DFT results

- Sc3GaO6 in R3, biaxially strained by +1.5% in the (11-20) plane: r²SCAN atomic volume 11.4 Å3/atom
- rutile GeO2: r²SCAN atomic volume 9.3 Å3/atom [measured: volume 9.21 Å³/atom (diffraction)]